- niobium vanadium nitride NbVN2 (P-6m2): rVV10 atomic volume 10.1 Å³ per atom
- TaRhAl2 (P4/mmm): PW91 average DOS within approximately ±0.2 eV of the Fermi level 0.535 states/eV per atom, average electron speed at the Fermi level 4.884 10⁵ m/s, orientationally averaged unscreened plasma frequency 5.134 eV, free-carrier plasma energy in the ab plane 5.604 eV, c-axis Drude plasma frequency 4.032 eV, direction-averaged resistivity scaling figure of merit (ρ_0λ) 11.27 10⁻¹⁶ Ω m²
- PdAg (P4/mmm), on the lattice of PdZn: rVV10 c-axis resistivity scaling figure of merit (ρ_0λ) 13.08 10⁻¹⁶ Ω m²
- Mo3Ti (Pm-3n): LDA average DOS within approximately ±0.2 eV of the Fermi level 0.923 states/eV per atom
- Ni2AgSi (Fm-3m): LDA atomic volume 11.9 Å³ per atom
- cubic Laves phase ZrZn2, ε_[001] = -3%, uniaxial: PBEsol room-temperature resistivity 70.7 μΩ·cm
- wurtzite BP (P63mc): PBEsol on HSE06 bands + spin-orbit coupling (remark: doubtful) electron mobility averaged over all directions at 300 K 3394 cm²/(V s), μ_e,ab (300 K) 2705 cm²/(V s), electron mobility μ_e in the c direction at 300 K 4772 cm²/(V s), 300 K hole mobility μ_p, avg. over crystal directions 1948 cm²/(V s), mobility of holes parallel to the basal plane at T = 300 K 2098 cm²/(V s); vs expt.: BP (F-43m): hole mobility 500 cm²/(V s) (1e+18 carriers per cm³, 295 K); BP (adamantine, F-43m): hole mobility 500 cm²/(V s) (300 K, Hall mobility); BP (zincblende, F-43m): electron mobility 120 cm²/(V s) (300 K, drift mobility), electron mobility 120 cm²/(V s)
- ordered Ta0.5Nb0.5C (P-6m2): PBEsol (remark: doubtful) ab-plane electron-phonon resistivity at 300 K 69.56 μΩ·cm, e-ph resistivity at 300 K (I ∥ c) 108.5 μΩ·cm, λ_ep 2.024, average distance an electron travels between collisions at 300 K 1.080 nm